Computed values

DFT-HSE06 run on orthorhombic dicalcium manganate (space group Cmce), neutral oxygen vacancy (6-fold site), 28-site supercell, all Δμ = 0 relative to the elemental phases (remark: not the ground state; doubtful: it includes the strain energy of another functional's geometry) finished: energy of formation = 3.21 eV
PET-MAD-S 1.6+D3(BJ) (machine-learned potential) run on tetragonal SrBe2P2(101) (space group I4/mmm), film thickness 10.5 Å finished: E_surf = 1.08 J/m2
AM05 run on monoclinic CaLaPtSi (space group Pm) (remark: doubtful: it includes the strain energy of another functional's geometry) finished: formation energy = -0.81 eV/atom
r2SCAN-L run on trigonal Ba3Ti2MoO9 (space group P-3m1) finished: density of states within about 0.4 eV of the Fermi energy = 0.296 states/eV per atom
PET-OMat-S (machine-learned potential) run on orthorhombic In2AlAs3(010) (space group Imm2), film thickness 18.9 Å finished: E_surf = 0.47 J/m2
HSE06+D3(BJ) run on monoclinic ordered MoS1.5Te0.5 (space group P2/m), neutral sulfur interstitial, 24-site supercell, all Δμ = 0 relative to the elemental phases (remark: doubtful: it includes the strain energy of another functional's geometry) finished: energy of formation = 0.73 eV
DFT-PBEsol run on Fe5AlSi4 (space group P4/mmm), (101) surface, 10.8 Å film finished: magnetization M = 0.24 μ_B/atom
MACE-MPA-0 (machine-learned potential) run on rhombohedral Ba2AuO2I (space group R-3m) finished: elastic stiffness coefficient c44 = 9.86 GPa, Poisson's ratio (Hill) = 0.355, longitudinal wave speed cL in a polycrystal = 3.096 km/s, polycrystalline transverse sound velocity = 1.470 km/s, Debye temperature from elastic constants = 158.6 K
r2SCAN+SOC run on Ga4N3P (space group R3m) (remark: doubtful: it includes the strain energy of another functional's geometry) finished: formation energy = -0.40 eV/atom
DFT-PBEsol run on trigonal Sc3GaAl2N6 (space group P3m1), nitrogen-site oxygen (site 6 of 6), substituted fraction x = 1/18 finished: energy of substitution = -1.13 eV
DFT-HSE06 run on HfV2Ga4 (space group I4/mmm), (101) surface, 16.0 Å film finished: calculated electronic band gap = 0.00 eV [measured: bulk HfV2Ga4 (I4/mmm): band gap 0 eV (a metal, no gap)]
rMS-RPBEl run on orthorhombic Hf2ZrRhAu2Al3 (space group Amm2), zirconium-site scandium, substituted fraction x = 1/4 (remark: doubtful: it includes the strain energy of another functional's geometry) finished: energy of substitution = -0.04 eV
DFT-HSE06 run on rhombohedral SrAuAg2(11-20) (space group R3m), film thickness 4.7 Å (remark: doubtful: it includes the strain energy of another functional's geometry) finished: E_surf = 0.66 J/m2
HISS run on tetragonal MgRu2Al3(101) (space group P4/mmm), film thickness 11.7 Å finished: density of states within about 0.2 eV of the Fermi energy = 0.246 states/eV per atom
DFT-r2SCAN run on monoclinic Sc6PAs5(010) (space group C2/m), film thickness 11.4 Å finished: work function φ = 4.26 eV
DFT-HSE06 run on In4HgSe3 (space group Pmn21), (010) surface, 8.0 Å film finished: ionization potential (IP) = 4.27 eV